DFT results

PdNi3 (P4/mmm), uniaxially strained by -2.4% along [110] | AM05 | net magnetization 0.56 Bohr magnetons per atom; vs experiment: unstrained Ni0.75Pd0.25 (alloy, Fm-3m): saturation moment per atom 0.59 μB
PbH2GeO4 (I-42d), external pressure of 6 GPa | PBEsol | volume per atom 10.9 Å³ per atom
VO2 (Imma) | PBEsol | volume per atom 15.5 Å³ per atom; vs experiment: VO2 (P21/c): volume 9.79 Å³/atom (diffraction)
w-BN (P63mc), uniaxially strained by +3% along [11-20] | PBEsol | strain energy 14.15 meV per atom | uniaxial stress σ (positive in tension) 25.41 GPa
InNbO4 (P-4m2) | PBE | theoretical Eg (direct) 2.276 eV
InAlO3 (R32), +1% equibiaxial strain in (0001), other strain components zero | PBEsol (remark: doubtful) | hole effective mass mh* harmonically averaged over directions 1.807 m₀
TaSiCSn (P3m1), external pressure of 5 GPa | PBEsol | density of electronic states g(E) within roughly 0.4 eV on either side of the Fermi level 0.689 states/eV per atom
HfSnS4 (C2/m) | PBE+D3(BJ) | ΔHf -1.05 eV/atom
cubic CsO4Cl (F-43m), +1.2% biaxial strain in the (111) plane | PBE | strain energy -0.024 meV per atom | half-trace of the in-plane stress tensor (compression negative) 0.169 GPa
rock-salt YN (Fm-3m) | MACE-MPA-0 (machine-learned potential) (remark: without LO-TO splitting) | highest optical phonon frequency at Γ 198 cm⁻¹
CuCo5Te8 (F-43m) | PBEsol | ΔHf -0.21 eV/atom
fcc Cu | optB86b-vdW | elastic stiffness constant C44 82.38 GPa; vs experiment: C44 75.4 GPa (fcc)
AgIn (C2/m), -3.6% equibiaxial strain in (001), other strain components zero | r2SCAN (remark: without LO-TO splitting) | highest optical phonon frequency at Γ 176 cm⁻¹
ordered ReS1.5Se0.5, 2D sheet | HSE06 (remark: doubtful: this k-mesh is coarse for a metal) | WF 4.82 eV
AuCu2Co (F-43m) | PBE | ρ 11.81 g/cm^3 | mean nearest-neighbor separation 2.595 Å | length of lattice vector a 5.994 Å | mean distance between the cobalt site and the 8 closest atoms 2.595 Å
SnZnO2 (P4mm), external pressure of 3 GPa | rVV10 | hole effective mass mh* harmonically averaged over directions 0.710 m₀
YNbO4 (P21) | r2SCAN (remark: doubtful) | electron effective mass 1.73 m₀
CdZn11 (Pmm2), +1% equibiaxial strain in (100), other strain components zero | PBE | mean nearest-neighbor separation 2.768 Å | shortest bond length from Cd to its first coordination sphere 2.792 Å | maximum distance from Cd to its first-shell neighbors 3.013 Å
MgZn2SSe2 (P-3m1) | PBE (remark: without LO-TO splitting) | highest optical phonon frequency at Γ 276 cm⁻¹
Fe6CdO8 (I4/m) | PBE+U | length of lattice vector a 6.157 Å | cell parameter along the c axis 8.855 Å
Sc2GeSiO7 (Cm), -3% biaxial strain in the (001) plane | MACE-MPA-0+D3(BJ) (machine-learned potential) | strain energy 12.72 meV per atom | half-trace of the in-plane stress tensor (compression negative) -5.812 GPa
SrFeCO2 (P4/mmm), +1.5% [001] uniaxial strain, lateral dimensions fixed | RPBE | net magnetization 0.35 Bohr magnetons per atom
AlBNP (P-6m2), +2% isotropic strain within the (0001) plane | PBE+D3 | volume per atom 15.5 Å³ per atom
Ti4CN3 (Cmmm), -1% biaxial strain in the (100) plane | AM05 | volume per atom 9.4 Å³ per atom
ordered Mg0.2Zn0.8S (R3m), +3% isotropic strain within the (0001) plane | PBE | strain perpendicular to the (0001) plane -1.821 %
hawleyite (CdS), uniaxially strained by +1.5% along [111] | GW (G₀W₀@LDA) | theoretical band-gap energy 1.95 eV; vs experiment: unstrained CdS (zincblende, F-43m): band gap 2.4 eV (300 K, direct)
Sn2GeSe6, sheet, +1.5% biaxial strain in its plane | HSE06@PBE | CBM depth below vacuum 5.28 eV
BiSbSe3 (Cc), -2% isotropic strain within the (100) plane | PET-OMAD-S (machine-learned potential) (remark: doubtful: it relaxed to a cell whose proportions differ from the given one's by over 8%) | volume per atom 26.4 Å³ per atom
CdSnSb2 (P3m1), +1% uniaxial strain along [0001] | PBEsol | volume per atom 34.3 Å³ per atom
KV2MoO8 (C2/m) | r2SCAN | net magnetization 0.00 Bohr magnetons per atom
Mg3Al2O6 (R3m), -1.6% isotropic strain within the (0001) plane | PBE+D3 (remark: doubtful) | hole effective mass mh* harmonically averaged over directions 4.393 m₀
TiTaW2Mo4 (P4/mmm) | PBEsol | volume per atom 15.6 Å³ per atom